bcc Mo, -0.8% (001) biaxial strain | GGA-PBEsol | e-ph resistivity at room temperature (I ∥ ab): 5.114 micro-ohm cm | c-axis ρ$_{e}$-ph at room temperature: 5.150 micro-ohm cm | λ: 0.428 | 300 K electron mean free path: 12.88 nm; vs measured: unstrained Mo (Im-3m): resistivity 5.2 μΩ cm (bulk), electron–phonon coupling constant 0.41 (by McMillan's formula, inverted McMillan formula from Tc and the Debye temperature); unstrained Mo (bcc, Im-3m): resistivity 5.03 μΩ cm (273 K)
trigonal Cu$_{2}$Al$_{3}$ [P-3m1] | GGA-PBEsol | e-ph resistivity at room temperature (I ∥ ab): 6.886 micro-ohm cm | c-axis ρ$_{e}$-ph at room temperature: 8.661 micro-ohm cm | λ: 0.244 | 300 K electron mean free path: 19.52 nm
TiAg [P4/nmm] | GGA-PBEsol | e-ph resistivity at room temperature (I ∥ ab): 13.45 micro-ohm cm | c-axis ρ$_{e}$-ph at room temperature: 22.63 micro-ohm cm | λ: 0.234 | 300 K electron mean free path: 8.614 nm
hexagonal NiTe | GGA-PBEsol | e-ph resistivity at room temperature (I ∥ ab): 18.16 micro-ohm cm | c-axis ρ$_{e}$-ph at room temperature: 13.48 micro-ohm cm | λ: 0.499 | 300 K electron mean free path: 6.029 nm
RuIr [P4/mmm] | GGA-PBEsol | e-ph resistivity at room temperature (I ∥ ab): 5.962 micro-ohm cm | c-axis ρ$_{e}$-ph at room temperature: 5.956 micro-ohm cm | λ: 0.494 | 300 K electron mean free path: 7.223 nm
tetragonal LaRhSi$_{3}$ [I4mm] | GGA-PBEsol | e-ph resistivity at room temperature (I ∥ ab): 26.39 micro-ohm cm | c-axis ρ$_{e}$-ph at room temperature: 31.26 micro-ohm cm | λ: 0.448 | 300 K electron mean free path: 6.843 nm; vs measured: electron–phonon coupling constant 0.5 (BaNiSn3-type tetragonal, ceramic, by McMillan's formula, specific heat with McMillan inversion)
C15 TaV$_{2}$ [Fd-3m], +3% (001) biaxial strain | GGA-PBEsol | e-ph resistivity at room temperature (I ∥ ab): 87.75 micro-ohm cm | c-axis ρ$_{e}$-ph at room temperature: 73.64 micro-ohm cm | λ: 0.738 | 300 K electron mean free path: 1.897 nm
hexagonal TiMo$_{2}$CN$_{2}$ [P-6m2] | r²SCAN | e-ph resistivity at room temperature (I ∥ ab): 22.36 micro-ohm cm | c-axis ρ$_{e}$-ph at room temperature: 137.1 micro-ohm cm | λ: 0.287 | 300 K electron mean free path: 8.830 nm
α-Zr [P63/mmc], +1% biaxial strain in the (0001) plane | r²SCAN | e-ph resistivity at room temperature (I ∥ ab): 49.03 micro-ohm cm | c-axis ρ$_{e}$-ph at room temperature: 42.41 micro-ohm cm | λ: 0.580 | 300 K electron mean free path: 3.577 nm; vs measured: unstrained Zr (P63/mmc): resistivity 41 μΩ cm (293 K, soft); unstrained Zr (hcp, P63/mmc): electron–phonon coupling constant 0.41; unstrained Zr (hexagonal, P63/mmc): resistivity 40 μΩ cm (273 K)
tetragonal YNi$_{2}$B$_{2}$C [I4/mmm] | GGA-PBEsol | e-ph resistivity at room temperature (I ∥ ab): 26.52 micro-ohm cm | c-axis ρ$_{e}$-ph at room temperature: 37.51 micro-ohm cm | λ: 0.592 | 300 K electron mean free path: 4.252 nm; vs measured: resistivity 36 μΩ cm (single crystal, 300 K), resistivity 50 μΩ cm (polycrystal, 300 K, four-probe)
tetragonal ScCu$_{2}$ [I4/mmm] | GGA-PBEsol | e-ph resistivity at room temperature (I ∥ ab): 11.25 micro-ohm cm | c-axis ρ$_{e}$-ph at room temperature: 13.79 micro-ohm cm | λ: 0.210 | 300 K electron mean free path: 12.07 nm
trigonal Mo$_{2}$NbCN$_{2}$ [P3m1], in the unit cell of Ta$_{2}$NbCN$_{2}$ | GGA-PBEsol | e-ph resistivity at room temperature (I ∥ ab): 28.89 micro-ohm cm | c-axis ρ$_{e}$-ph at room temperature: 51.35 micro-ohm cm | λ: 0.506 | 300 K electron mean free path: 5.238 nm